Q: What does r2SCAN give for the (110) surface of In2PAs (space group I-42d) (17.2 Å film)?
A: The calculated smallest valence-to-conduction band gap at the same k-point is 1.020 eV.

Task: estimate the HSE06@PBE result for the (110) surface of SnSeS (space group Imma) (10.8 Å film).
Answer: calculated smallest valence-to-conduction band gap at the same k-point 1.290 eV

Task: estimate the PBEsol+D3(BJ) result for ordered InSe0.5S0.5 (space group Cm).
Answer: calculated smallest valence-to-conduction band gap at the same k-point 0.461 eV

Experimentally, bulk InTe (tetragonal TlSe-type, I4/mcm) has a band gap of 0.4 eV (77 K, scanning tunnelling spectroscopy).
Task: estimate the HSEsol result for the (101) surface of InTe (space group I4/mcm) (10.8 Å film) (remark: doubtful: the gap is so narrow that the bands may be crossed or inverted).
Answer: calculated smallest valence-to-conduction band gap at the same k-point 0.752 eV